First-principles data

According to rev-vdW-DF2, aluminum nitride in #194 has a volume of 15.4 Å³ per atom. Experimentally, AlN (P63mc) has a volume of 10.43 Å³/atom (diffraction).
At the PBEsol level, LiFe6In3Sb3 in P-6m2 shows a volume of 16.2 Å³ per atom.
According to PET-OMAD-S (machine-learned potential), HfTiV₄H₈ in #82 has a volume of 7.6 Å³ per atom.
According to PBEsol, ScBN₂ in #38 has a volume of 9.7 Å³ per atom.
According to r2SCAN, Cu₂Ti₃TeP₆O₂₄ in #146 (-3% biaxial strain in the (0001) plane) has a volume of 12.3 Å³ per atom.
According to PBE, SnPbSTe in #160 has a volume of 40.3 Å³ per atom.
According to PET-MAD-S 1.6 (machine-learned potential), KLaTi₂O₆ in #38 (-1% biaxial strain in the (001) plane) has a volume of 11.8 Å³ per atom.
At the PBE level, tetragonal zirconium dioxide shows a volume of 11.5 Å³ per atom. As measured, it has a volume of 11.16 Å³/atom (diffraction).
At the vdW-DF-cx level, CuPt-type InGaAs₂ (+0.5% uniaxial strain along [0001]) shows a volume of 26.4 Å³ per atom.
According to PET-OMat-S+D3(BJ) (machine-learned potential), WSSe in #164 has a volume of 18.8 Å³ per atom.
At the r2SCAN level, TaNbC2 in P-6 shows a volume of 12.2 Å³ per atom.
At the PET-MAD-S 1.6 (machine-learned potential) level, Na₄AuBiS₄ in #12 (-3.6% uniaxial strain along [010]) shows a volume of 24.0 Å³ per atom.